Formula & Space group & observed & Theory & Remark & Result \\
\hline
beta-HgS & - & volume 25.05 Å³/atom (diffraction) & DFT-LDA & - & cell volume per atom 24.7 Å³ per atom \\
ZrSi4C5 & I-4, No. 82 & - & DFT (PBEsol) & without LO-TO splitting & highest Γ-point phonon frequency 798 cm^-1 \\